formula	space group	theory	computed band gap Eg [eV]	measured
tetragonal Pt2ZrLi	P4/mmm	r2SCAN meta-GGA	0.00	-
double perovskite MgPb2TeO6	Fm-3m	DD-r2SCANH with spin-orbit coupling	4.48	-
orthorhombic B2OS2	Cmcm	HSE06 hybrid DFT	3.83	-
MgIrH3	P-3m1	r2SCAN meta-GGA	0.00	-
trigonal Nb2LiNaO6	P-31c	HSE06 hybrid DFT	5.56	-
monoclinic KAsH2	C2	DD-r2SCANH with spin-orbit coupling	4.27	-
Tl4I3Br	Im-3m	r2SCAN+rVV10	1.95	-
rhombohedral ZrYSe2	R-3m	r2SCAN meta-GGA	0.00	-
orthorhombic ZnSeS2	Ama2	HSE06 hybrid DFT	1.77	-
rhombohedral LaTlTe2	R-3m	evGW0	1.62	-
rhombohedral H3OGeCl3	R3	HSE06 hybrid DFT	4.24	-
BaAg2Cu2S3	Cmcm	r2SCAN meta-GGA	1.30	-
tetragonal InBa2O3Br	P4/nmm	G0W0 with spin-orbit coupling	3.78	-
orthorhombic ZrBa3O5	Amm2	HSE06 hybrid DFT	4.17	-
Pb3Bi2Te6	R-3m	r2SCAN+rVV10	0.84	-
hexagonal Hf2N2Se	P63/mmc	HSE06 hybrid DFT	1.46	-
hexagonal ScGaC3N6	P-6c2	DD-r2SCANH with spin-orbit coupling	3.45	-
GaSeCl	P21/m	HSE06 hybrid DFT	3.07	-
rhombohedral BeLi2Si	R-3m	r2SCAN meta-GGA	0.00	-
monoclinic sodium dichromate (Na2Cr2O7)	C2/m	HSE06 hybrid DFT	3.94	-
L12 Al3Lu	Pm-3m	r2SCAN meta-GGA	0.00	band gap 0 eV (a metal, no gap)
monoclinic Mg2P2Se6	P21/c	HSE06 hybrid DFT	2.64	-
monoclinic mercurous tungstate (Hg2WO4)	C2/c	an optimally tuned hybrid with spin-orbit coupling	3.51	-
orthorhombic BiCaNa	Pnma	HSE06 hybrid DFT	0.81	-